{"formula": "AuSCl", "sg": "No. 2", "xc": "HSE06+D3(BJ)", "V/N [Å^3/atom]": 23.1}
{"formula": "Ta3AlC2", "sg": "No. 194", "case": "P = 16 GPa", "lab value": "Ta3AlC2 (P63/mmc) at ambient pressure: volume = 13.32 Å³/atom (293 K, diffraction)", "xc": "PET-MAD-S 1.6 (machine-learned potential)", "V/N [Å^3/atom]": 12.3}
{"formula": "LiSrAs", "sg": "No. 194", "lab value": "LiSrAs (Pnma): volume = 23.13 Å³/atom (295 K, diffraction)", "xc": "r2SCAN meta-GGA", "V/N [Å^3/atom]": 23.7}
{"formula": "SnSi2", "sg": "No. 12", "xc": "PET-OMAD-S (machine-learned potential)", "V/N [Å^3/atom]": 24.2}
{"formula": "Hf3TiPd2", "sg": "No. 99", "case": "biaxially strained by -0.8% in the (001) plane", "xc": "TM", "V/N [Å^3/atom]": 18.1}
{"formula": "Mg4Sb5As3", "sg": "No. 1", "xc": "MS2", "V/N [Å^3/atom]": 32.1}
{"formula": "SrMg2N2", "sg": "P-3m1", "xc": "r2SCAN meta-GGA", "V/N [Å^3/atom]": 14.3}
{"formula": "La6LuScO2", "sg": "No. 225", "xc": "r2SCAN+D3(BJ)", "V/N [Å^3/atom]": 26.7}
{"formula": "MgLa2SiO6", "sg": "R-3", "xc": "DFT (PBEsol)", "V/N [Å^3/atom]": 10.9}
{"formula": "delafossite copper aluminum oxide", "sg": "No. 166", "case": "biaxially strained by +2% in the (10-10) plane", "lab value": "unstrained CuAlO2 (R-3m): volume = 10.04 Å³/atom (diffraction)", "xc": "DFT-LDA", "V/N [Å^3/atom]": 9.9}
{"formula": "silver dicyanamide (AgC2N3)", "sg": "No. 63", "lab value": "AgC2N3 (Pnma): volume = 14.53 Å³/atom (diffraction)", "xc": "r2SCAN+D3(BJ)", "V/N [Å^3/atom]": 13.6}
{"formula": "CaTiIr2Ge", "sg": "No. 119", "xc": "DFT-LDA", "V/N [Å^3/atom]": 17.8}
{"formula": "Li2CdSiTe4", "sg": "No. 121", "xc": "HSE06 hybrid DFT", "V/N [Å^3/atom]": 30.4}
{"formula": "MgCu2GeTe4", "sg": "No. 121", "xc": "DFT-LDA", "V/N [Å^3/atom]": 27.2}
{"formula": "wolframite indium tantalate", "case": "biaxially strained by -0.5% in the (001) plane", "lab value": "unstrained InTaO4 (P2/c): volume = 11.98 Å³/atom (diffraction)", "xc": "PET-OMat-S (machine-learned potential)", "V/N [Å^3/atom]": 12.5}
{"formula": "Sc3As2", "sg": "R-3m", "lab value": "Sc3As2 (Pnma): volume = 20.49 Å³/atom (diffraction)", "xc": "r2SCAN meta-GGA", "V/N [Å^3/atom]": 22.8}
{"formula": "Sr2LiO2Br", "sg": "No. 166", "xc": "DFT (PBEsol)", "V/N [Å^3/atom]": 21.4}
{"formula": "Sn3S5Te", "sg": "P31m", "xc": "rVV10", "V/N [Å^3/atom]": 25.4}
{"formula": "ScBrCl2", "sg": "No. 1", "xc": "rVV10", "V/N [Å^3/atom]": 27.4}
{"formula": "CV2", "sg": "P-3m1", "case": "+3% uniaxial strain along [0001]", "lab value": "unstrained CV2 (Pbcn): volume = 10.99 Å³/atom (diffraction)", "xc": "PET-OMat-S (machine-learned potential)", "V/N [Å^3/atom]": 11.1}
{"formula": "hexagonal LiO", "sg": "P63/mmc", "case": "+0.8% biaxial strain in the (10-10) plane", "lab value": "unstrained LiO (P63/mmc): volume = 8.37 Å³/atom (diffraction)", "xc": "PET-MAD-S 1.6 (machine-learned potential)", "V/N [Å^3/atom]": 8.0}
{"formula": "Ba2IrO4", "sg": "I4/mmm", "case": "+0.5% biaxial strain in the (110) plane", "xc": "r2SCAN meta-GGA", "V/N [Å^3/atom]": 15.4}
{"formula": "CsK2As", "sg": "No. 225", "xc": "TM", "V/N [Å^3/atom]": 34.4}
{"formula": "Ga3AlN4", "sg": "No. 8", "xc": "PET-OMat-S (machine-learned potential)", "V/N [Å^3/atom]": 12.2}